Simulation summary

## V₅Si₃ [I4/mcm]
HSE06+D3 results
magnetic moment per atom: 0.00 μB per atom

## orthorhombic YFeO₃ [Pnma]
LAK results
remark: in its own antiferromagnetic order
magnetic moment per atom: 0.00 μB per atom

## Heusler Ru₂MnGa [Fm3̄m]
MS2 results
remark: in its own antiferromagnetic order
magnetic moment per atom: 0.00 μB per atom

## BaIrO3 [Pm-3m]
r2SCAN0 results
magnetic moment per atom: 0.20 μB per atom
experiment: BaIrO3 (9R, C2/m): saturation moment per atom 0.006 μB (single crystal, weak ferromagnetism, approximate, below Tc)

## Sc5Pb3 [P63/mcm]
HSE06+D3 results
magnetic moment per atom: 0.00 μB per atom

## A15 V₃Ge
optB86b-vdW results
magnetic moment per atom: 0.00 μB per atom

## Gd(NO₃)(OH)₂ [P2₁]
r2SCAN+D3 results
remark: in its own antiferromagnetic order
magnetic moment per atom: 0.00 μB per atom

## Ni [Fm3̄m]
rev-vdW-DF2 results
magnetic moment per atom: 0.60 μB per atom
experiment: saturation moment per atom 0.616 μB